Computed values

With DFT (LDA), we obtain for Y<sub>3</sub>Sc<sub>2</sub>InP<sub>6</sub> (#156) a calculated band gap of 0.00 eV.
With DFT-HSE06, we obtain for BaAg<sub>2</sub>ZrTe<sub>4</sub> (#35) a calculated smallest direct gap of 2.247 eV.
Calculations on HfNb<sub>3</sub>Si<sub>4</sub> (#47) (at a pressure of 16 GPa) with LDA (VWN) yield an electronic density of states near the Fermi level (within about 0.2 eV) of 0.472 states/eV per atom.
Calculations on orthorhombic InS (#58) (starting from orthorhombic Pnnm) with DFT-PBEsol yield a length of lattice vector a of 4.357 Å, a unit cell dimension b of 10.70 Å, a unit cell dimension c of 3.951 Å, a mass per unit volume of 5.294 g/cc, a mean nearest-neighbour distance of 2.517 Å and a minimum distance from In to any other atom of 2.517 Å. Experimentally, it has a = 4.443, b = 10.642, c = 3.94 Å (diffraction, on the paper's own axes) and a density of 5.2 g/cm³ (orthorhombic, 298 K).
With DFT-PBE, we obtain for LiMg<sub>14</sub>MnO<sub>16</sub> (#123) an electronic density of states near the Fermi level (within about 0.4 eV) of 0.053 states/eV per atom, a spin polarization near the Fermi level of 99.67 % and a largest on-site spin moment of 3.925 μB.
Calculations on ZrTiO<sub>4</sub> (#65) (-1.5% strain applied along the [001] axis) with DFT-PBE yield a V/N of 11.8 Å3/atom.
Calculations on CdHgSTe (#156) (biaxially strained by -1% in the (0001) plane) with r2SCAN+rVV10 yield a V/N of 29.7 Å3/atom.
With PET-OMat-S (machine-learned potential), we obtain for Pb<sub>2</sub>Sn<sub>2</sub>Se<sub>3</sub>S (#139) a V/N of 28.3 Å3/atom.